First-principles data

With r²SCAN, we obtain for Sc2Ca3Si3O12 garnet a formation energy of -3.47 eV per atom.
Calculations on orthorhombic VNbLaBaO6 [Pccm, orthorhombic] with r²SCAN yield a formation energy of -3.20 eV per atom.
Calculations on hexagonal Ru2Sc [P63/mmc, hexagonal] with r²SCAN yield a formation energy of -0.40 eV per atom.
Calculations on monoclinic RuNd2LiO6 [P21/c, monoclinic] with r²SCAN yield a formation energy of -2.67 eV per atom.
Calculations on tetragonal CdTe2 [P-421m, tetragonal] with r2SCAN+rVV10 yield a formation energy of -0.28 eV per atom.
Calculations on orthorhombic Hf2CoO5 [Cmcm, orthorhombic] with PBE yield a formation energy of -2.70 eV per atom.
Calculations on monoclinic Fe2MnSb2O10 [C2, monoclinic] with r2SCAN+U yield a formation energy of -1.66 eV per atom.
With r²SCAN, we obtain for monoclinic Ru4LaSrAs4 [C2/m, monoclinic] a formation energy of -0.81 eV per atom.
With r2SCAN+U, we obtain for AgNiF4 [P2/m] a formation energy of -1.76 eV per atom.
Experimentally, Pb3Gd (Pm-3m) has a formation enthalpy of -180 kJ/mol (give or take 0.021, a preliminary result, at room temperature, by direct calorimetry). With PBE, we obtain for cubic Pb3Gd [Pm-3m, cubic] a formation energy of -0.34 eV per atom.
Calculations on rhombohedral ReSrN3 [R3m, rhombohedral] with r²SCAN yield a formation energy of -0.61 eV per atom.
Calculations on tetragonal ScLiSe2 [P42/mmc, tetragonal] with r2SCAN+D4 yield a formation energy of -1.81 eV per atom.
With r2SCAN+U, we obtain for Fe3W3O8 [C2] a formation energy of -1.58 eV per atom.
Calculations on trigonal Ba2H2O [P-3m1, trigonal] with r2SCAN+rVV10 yield a formation energy of -1.45 eV per atom.
With PBEsol, we obtain for tetragonal V4MgC4 [I4/m, tetragonal] a formation energy of -0.45 eV per atom.
Calculations on rhombohedral ScCu3O4 [R-3, rhombohedral] with r²SCAN yield a formation energy of -1.50 eV per atom.
Calculations on tetragonal Ru2PmP2 [I4/mmm, tetragonal] with r²SCAN yield a formation energy of -1.13 eV per atom.
With r²SCAN, we obtain for Rb2WNF5 [Cm] a formation energy of -2.60 eV per atom.
With r²SCAN, we obtain for rhombohedral Mn2BiNaO6 [R-3, rhombohedral] a formation energy of -1.83 eV per atom.
With r2SCAN+rVV10, we obtain for Pb3(CO3)2F2 [C2] a formation energy of -1.77 eV per atom.
With r²SCAN, we obtain for rhombohedral AlW3Hf2 [R-3m, rhombohedral] a formation energy of -0.16 eV per atom.
Calculations on PbBiSe2I [R3m] with rev-vdW-DF2 yield a formation energy of -0.48 eV per atom.
Calculations on tetragonal Cu2LiP2 [I4/mmm, tetragonal] with r²SCAN yield a formation energy of -0.39 eV per atom.
Calculations on tetragonal Be2Rh2La [I4/mmm, tetragonal] (ISPIN = 1) with r²SCAN yield a formation energy of -0.64 eV per atom.